## α-tin monosulfide, P = 1.5 GPa
PET-OMAD-S (machine-learned potential) results
bulk modulus: 51 GPa
observed: SnS (Pnma): bulk modulus 36.6 GPa (synchrotron powder XRD under pressure)

## CdZnHg₂STe₃ (No. 38)
PET-OMat-S (machine-learned potential) results
bulk modulus: 38 GPa

## AlB2-type HfB2 (P6/mmm), +3% uniaxial strain along [11-20]
DFT (r2SCAN) results
remark: without LO-TO splitting
highest zone-center phonon: 799 cm-1

## CsInO2 (R3m)
mBJ results
remark: doubtful
hole mass (harmonic mean over directions): 2.109 m_e

## ScCu2AlO4 (P-3m1)
rev-vdW-DF2 results
electron effective mass: 0.60 m_e

## TeO₃ (tellurium trioxide) (No. 182)
PET-OMAD-S (machine-learned potential) results
mean lattice thermal conductivity at 300 K: 28.02 W/(m K)
lattice thermal conductivity across the c axis at 300 K: 19.84 W/(m K)
lattice thermal conductivity along the c axis at 300 K: 44.40 W/(m K)
mean lattice thermal conductivity at 300 K with a single isotope of each element: 29.05 W/(m K)

## HfIrCo₄ (No. 216)
DFT (PBEsol) results
density of states within about 0.2 eV of the Fermi level: 1.236 states/eV per atom
spin polarisation near the Fermi level: -65.30 %
shear modulus (Hill average): 100.2 GPa
Young's modulus (Hill average): 264.3 GPa
elastic constant C11: 366.6 GPa
elastic constant C12: 181.7 GPa

## Ba2LaRuO6 (P-1), at 4 GPa
MS-B86bl results
remark: not the ground state
largest spin moment on one atom: 2.028 μB
observed: Ba2LaRuO6 (P-1) at ambient pressure: ordered moment 1.96 μB (powder, for Ru, neutron diffraction)

## AlInSi₂O₇ (No. 5)
DFT (PBEsol) results
shear modulus (Hill average): 68.86 GPa
Young's modulus (Hill average): 182.4 GPa
Poisson's ratio (Hill average): 0.325
longitudinal speed of sound in a polycrystal: 7.794 km/s
transverse speed of sound in a polycrystal: 3.971 km/s

## WAl (P-6m2)
DFT (PBEsol) results
elastic constant C13: 109.5 GPa
elastic constant C33: 400.2 GPa
elastic constant C44: 103.5 GPa
Poisson's ratio (Hill average): 0.397

## Pb₂Te₅ (No. 12)
DFT (r2SCAN) results
formation energy: -0.17 eV/atom

## Y₂Sc₂AlN₅ (No. 160)
PET-OMAD-S+D3(BJ) (machine-learned potential) results
volume: 11.5 Å³/atom

## Pd2AuIn (P4/mmm)
DFT-LDA results
formation energy: -0.46 eV/atom

## Al₄N₃P (No. 156), P = 6 GPa
DFT-LDA results
volume: 11.8 Å³/atom

## Ag2LiAsSe4 (I-4)
hybrid DFT (HSE06) results
calculated band gap: 1.44 eV

## Li3AsO4 (I-42m)
hybrid DFT (HSE06) results
calculated smallest direct gap: 6.713 eV
shear modulus (Hill average): 41.71 GPa
Young's modulus (Hill average): 104.8 GPa
elastic constant C11: 105.6 GPa
elastic constant C12: 49.74 GPa
elastic constant C13: 57.86 GPa

## TaTiV₂N₄ (No. 25)
optPBE-vdW results
formation energy: -1.32 eV/atom

## YNi₂Ge₂ (No. 139)
DFT (r2SCAN) results
resistivity at 300 K: 22.7 μΩ cm

## Au₂Ni₂SnSb (No. 107)
SevenNet-l3i5 (machine-learned potential) results
formation energy: -0.11 eV/atom

## KGaGe (No. 194), in the unit cell of KGaSi
BEEF-vdW results
lowest optical phonon at the zone centre (negative if imaginary): 15.64 cm⁻¹

## K₂SnCd₂Te₄ (No. 12)
r²SCAN+SOC results
volume: 35.3 Å³/atom

## YAgO2 (C2/m)
r²SCAN+D3(BJ)-ATM results
static dielectric constant: 9.8

## CaTl₂GeSe₄ (No. 121)
DFT (PBEsol) results
elastic constant C44: -3.07 GPa

## BaPtF (No. 166)
PET-MAD-S 1.6 (machine-learned potential) results
volume: 23.2 Å³/atom